First-principles data

crystal  space group  system  method  remark  result  experiment
GeSi2O6  #21  biaxial ε_∥ = +3%, (001) plane  DFT-PBEsol  doubtful  maximum first-shell O–neighbour separation r_max 1.738 Å  -
CaCuO2  P4/mmm  -  vdW-DF-cx  -  formation energy per atom -2.1 eV per atom  -
H2NiO2  P-3m1  -  LDA+U  -  polycrystalline shear modulus in the Voigt-Reuss-Hill approximation 51.71 GPa; Hill Young's modulus E_H 129.5 GPa; C11 205.6 GPa; C12 83.81 GPa; C13 38.79 GPa; C33 107.7 GPa  -
HfZrSi2O8  #119  +1.2% uniaxial strain parallel to [100]  DFT-PBE  without LO-TO splitting  top zone-centre optical mode 974 1/cm  unstrained HfZrSi2O8 (alloy, I41/amd): highest zone-centre phonon = 1014 cm⁻¹ (Raman spectroscopy)